HSE06 gives Sr2CP2ClBr (Cm) a theoretical E_g^dir of 2.344 eV.
HSEsol gives Rh2SrB2N (No. 139) (at 10 GPa) (remark: without LO-TO splitting) an ω_max(Γ) of 1272 cm-1.
r2SCAN predicts that Ca3In2Al (P4/mmm) has a cell volume per atom of 27.3 Å³ per atom.
SCAN predicts that MgHf3As4 (Pm-3m) has a DOS near E_F (about ±0.2 eV) of 0.292 states/eV per atom.
r2SCAN predicts that MgZn6Te7 (R3m) has a CBM effective mass of 0.12 m_e.
TASK gives KRb3Se2 (No. 115) (remark: doubtful) a directionally averaged hole effective mass (harmonic mean) of 3.295 m_e.
PBEsol predicts that Ga2Sb2TeS3Se2 (P1) has a shear sound speed (polycrystalline) of 1.511 km/s and a Debye temperature derived from elastic moduli of 165.9 K.
WC gives indium(I) oxide (In2O) (No. 186) (remark: doubtful: it includes the strain energy of another functional's geometry) a formation energy from the elements of -0.71 eV per atom.
LDA predicts that OsYNaH6 (No. 216) (at 8 GPa) has a lowest zone-center optical phonon frequency (negative if imaginary) of 191.0 cm-1.
When ZnWO4 (P2/c) is measured, the highest zone-centre phonon is 906 cm⁻¹ (Raman spectroscopy). HISS gives ZnWO4 (P2/c) (remark: without LO-TO splitting) an ω_max(Γ) of 962 cm-1.
r2SCAN+rVV10 predicts that PtSrGe2 (No. 166) (remark: doubtful: it includes the strain energy of another functional's geometry) has a formation energy from the elements of -0.76 eV per atom.
WC gives cobalt monoboride (CoB) (No. 62) (-0.8% biaxial strain in the (001) plane) a DOS near E_F (about ±0.2 eV) of 0.195 states/eV per atom.
vdW-DF3-opt2 predicts that ZnPtTi4 (No. 123) has a cell volume per atom of 15.8 Å³ per atom.
r2SCAN+rVV10+SOC predicts that ZnHg2CdTe4 (No. 25) has a cell volume per atom of 32.7 Å³ per atom.
HSE06+D3 predicts that Mg2Al2S2Se3 (P-3m1) has a unit-cell edge length a of 3.803 Å, a cell parameter along the c axis of 15.78 Å, a ρ_calc of 3.390 g/cm^3, an avg. NN distance r_NN of 2.371 Å, a shortest bond length from Al to its first coordination sphere of 2.158 Å and a maximum first-shell bond length around aluminum of 2.158 Å.
PBEsol predicts that Rh2LaCa (No. 225) has a formation energy from the elements of -0.44 eV per atom.